Simulation summary

RPBE on r2SCAN geometries predicts that Mo3Si (trimolybdenum silicide) [Pm-3n] has a formation energy of -0.3 eV per atom. Experimentally, Mo3Si (Pm-3n) has a formation enthalpy of -125 kJ/mol (at 298 K, by combustion calorimetry).